Simulation summary

| compound | symmetry | case | theory | remark | result | experiment |
|---|---|---|---|---|---|---|
| magnesium molybdenum oxide (Mg₃MoO₆) | R3̄ | (213̄4)-oriented surface | r²SCAN+rVV10 | - | E_surf 1.38 J m⁻² | - |
| Li2Pd2H | P4/mmm | - | r²SCAN+rVV10 | - | formation energy from the elements -0.37 eV/atom | - |
| Hf₂CH₂ | P3̄m1 | - | r²SCAN | - | bulk modulus B 192 GPa | - |
| thallium vanadium selenide (Tl₃VSe₄) | I4̄3m | - | r²SCAN+rVV10 | - | formation energy from the elements -0.63 eV/atom | - |
| matlockite-type BaClF | P4/nmm | - | HSE06 | - | theoretical E_gap 6.81 eV | - |
| MgNbN2 | I41/amd | - | r²SCAN | - | net spin moment 0.00 Bohr magnetons per atom | - |
| intermetallic TmAu₄ | I4/m | (301)-oriented surface | r²SCAN | - | vacuum work function 4.20 eV | - |
| zinc beryllium telluride (ZnBe₃Te₄) | P4̄3m | - | r²SCAN+rVV10 | - | formation energy from the elements -0.46 eV/atom | - |
| tantalum nickel selenide (Ta₂NiSe₄) | P3̄m1 | - | r²SCAN+rVV10 | - | layer exfoliation energy 24.9 meV/Å²; exfoliation energy per unit area without the van der Waals term 4.55 meV/Å² | - |
| calcium palladium arsenide (Ca₃Pd₄As₄) | Immm | (411)-oriented surface | r²SCAN | - | vacuum work function 3.76 eV | - |
| intermetallic Mn₂Pd₃ | I4/mmm | - | r²SCAN | - | highest magnetic moment on any atom 4.08 Bohr magnetons; μ_0M_s 0.00 T; spin polarization ratio at the Fermi energy (absolute value) 0.00 %; energy advantage of parallel spin alignment over the best alternative arrangement -151 meV per magnetic atom | Mn2Pd3 (phase not stated): ordered moment 4.1 μB (for Mn, neutron diffraction) |
| NaCl-type ScSb | - | - | r²SCAN | - | atomic volume 25.4 Å³/atom | volume 25.14 Å³/atom (diffraction) |
| hafnium vanadium germanide (HfVGe) | I4/mmm | - | GGA-PBEsol | - | formation energy from the elements -0.67 eV/atom | - |
| scandium zirconium oxide (Sc₂Zr₅O₁₃) | P1̄ | - | r²SCAN | - | shear modulus G 100 GPa; Young's modulus 260 GPa | - |
| Sc6GeTe5 | C2/m | - | r²SCAN | - | theoretical density 5.45 g/cm3; ΔE vs. competing phases 14 meV per atom; E_coh per atom 4.57 eV/atom; density of states at the Fermi energy 0.64 per eV per atom | - |
| HfSrNaSbO₆ | F4̄3m | (110)-oriented surface | r²SCAN | - | ionisation energy 6.70 eV | - |
| barite-type BaSeO₄ | - | gap: HSE06, wavelength: 589, thickness: 500 | r²SCAN+rVV10 with independent particles and HSE06's gap, at long wavelengths | - | n(0) (IPA) 1.75; zero-frequency birefringence at the independent-particle level 0.035 | - |
| magnesium vanadium oxide (MgV₅O₁₀) | P1̄ | - | r²SCAN | - | atomic volume 10.1 Å³/atom | - |
| intermetallic Tm₃Ru₂Ga₉ | Immm | - | r²SCAN | 4f moments left out | net spin moment 0.00 Bohr magnetons per atom | - |
| calcium yttrium oxide (CaY₂O) | R3̄m | (101̄4)-oriented surface | r²SCAN | - | vacuum work function 3.08 eV | - |
| Sc₇PI₁₂ | R3̄ | - | r²SCAN+rVV10 | - | theoretical density 4.92 g/cm3; ΔE vs. competing phases -23 meV per atom; E_coh per atom 3.93 eV/atom | - |
| lithium rhenium bromide (Li₂ReBr₆) | C2/m | (112̄)-oriented surface | r²SCAN+rVV10 | - | E_surf 0.20 J m⁻² | - |
| calcium mercury nitride (Ca₂HgN₂) | I4/mmm | - | HSE06 | - | theoretical E_gap 0.67 eV | - |
| Ba3IrIn | P21/c | - | r²SCAN | - | bulk modulus B 13 GPa | - |